DFT results

Ba3Bi2ThO9 (P3c1, no. 158), no spin by r²SCAN => volume 17.2 Å^3/atom
AgSCN (P63mc, no. 186) by HSE => calculated band gap Eg 3.40 eV [expt.: AgSCN (C2/c): band gap = 3.4 eV (powder, nanostructure, diffuse reflectance)]
Sm4O4Se3 (Amm2, no. 38) by r²SCAN => volume 19.3 Å^3/atom [expt.: volume = 19.02 Å³/atom (293 K, diffraction)]
NaI (P63/mmc), temperature: 250 by Boltzmann equation in PET-MAD, on a structure that the potential relaxed and DFT didn't => ratio of coherences' conductivity κC to total lattice thermal conductivity at 250 K (Boltzmann equation, machine-learned force field) 5 %, Γ_4ph/Γ_total of heat-carrying modes (250 K, BTE, ML potential) 19 %, cutoff MFP giving half of the total lattice thermal conductivity at 250 K by the BTE with a machine-learned force field 13.2 nm
Au3Hg2Bi (R3m, no. 160) by r²SCAN => ΔHf 0.07 eV per atom
Y2RhIn (Fm-3m, no. 225) by r²SCAN => calculated band gap Eg 0.00 eV
SrCa3Zr4O12 (P42mc, no. 105) by GGA-PBEsol => ΔHf -3.37 eV per atom
ThRhGeH (P-6m2, no. 187) by r²SCAN => crystal density 10.51 g/cc, formation energy ΔEcp relative to the most competing phases 3 meV/atom, E_coh 5.25 eV per atom, electronic density of states at the Fermi level N(EF) 0.47 per eV per atom